First-principles data

Q: What does AM05 give for Au (space group Fm-3m)?
A: The volume is 17 A^3/atom.
Measurements on it find a volume of 16.88 Å³/atom (293 K, diffraction).

Task: estimate the r²SCAN+SOC result for Ba$_{2}$Au$_{2}$Sn (space group Immm, #71).
Answer: volume 30 A^3/atom

Task: estimate the AM05 result for Ti$_{4}$FeNi (space group P4/mmm, #123).
Answer: volume 14 A^3/atom

Task: estimate the r²SCAN result for In4NPSbAs (space group I-4).
Answer: volume 25 A^3/atom